Simulation summary

Formula; Symmetry; Case; Method; Remark; Volume [Å^3/atom]; experimental value
intermetallic TaAu3; Pmmn; -; r²SCAN; -; 17.2; -
Mg4Se3Te; Cm; -1% uniaxial strain along [010]; r²SCAN; -; 28.0; -
LuSbBr6; C2; -; r²SCAN+D3(BJ); -; 33.7; -
Ag2MgGeS2Te2; Fmm2; -; r²SCAN; -; 26.8; -
In4AlAs3Sb2; Imm2; -; PBEsol; -; 29.5; -
Cs2KIrO6 (cesium potassium iridium oxide); Fm-3m; -; HSE06; -; 18.6; -
ZrIrIn5; P4/mmm; -; PBEsol; -; 21.4; -
AuIn3As2Te2; P-4m2; at 6 GPa; OFR2; -; 27.7; -
In5Ga2N5As2; R3m; at 3 GPa; HSE06; -; 16.9; -
InGa2Al2As5 (indium gallium aluminum arsenide); R3m; -; PET-OMat-S (machine-learned potential); -; 24.8; -
CaVZnF6; P312; -; MACE-MPA-0+D3(BJ) (machine-learned potential); -; 13.6; -
alpha′-Ag3In; Pm-3m; +1% uniaxial strain along [111]; WC; doubtful: the k-mesh, or the interpolation on it, may be too coarse; 18.1; unstrained Ag3In (Pm-3m): volume = 17.79 Å³/atom (diffraction)
Y2S3; P-3m1; -; HSE12; -; 23.3; Y2S3 (P21/m): volume = 23.57 Å³/atom (293 K, diffraction)
LiIrSe2 (lithium iridium selenide); P-3m1; -; LDA; -; 17.1; -
tetragonal SrC2; I4/mmm; -; LAK; -; 19.4; volume = 19.09 Å³/atom (diffraction)
Mg3GaN (magnesium gallium nitride); Pm-3m; -; PET-OMAD-S (machine-learned potential); -; 15.6; -
epsilon-Bi2O3; -; -1.5% biaxial strain in the (100) plane; LDA; -; 16.8; unstrained Bi2O3 (Pccn): volume = 17.62 Å³/atom (293 K, diffraction)
Si4GeSn3; R3m; +2% biaxial strain in the (0001) plane; PET-OMAD-S (machine-learned potential); -; 25.9; -
LaScO3 (lanthanum scandium oxide); Imma; -; PBEsol; -; 13.1; LaScO3 (Pnma): volume = 13.31 Å³/atom (diffraction)
Cs2NaGaH6 (cesium sodium gallium hydride); Fm-3m; -; PET-MAD-S 1.6+D3(BJ) (machine-learned potential); -; 15.6; -
VRh3; Pm-3m; -; SCAN; -; 13.2; volume = 13.55 Å³/atom (diffraction)
intermetallic La2RhNi2; Immm; -; r²SCAN+rVV10; -; 19.2; -
HfTi4S4Se6; P3m1; -; r²SCAN+D3(BJ); -; 21.4; -
WC-type RuB; -; +3.6% biaxial strain in the (11-20) plane; PET-OMAD-S (machine-learned potential); -; 10.4; -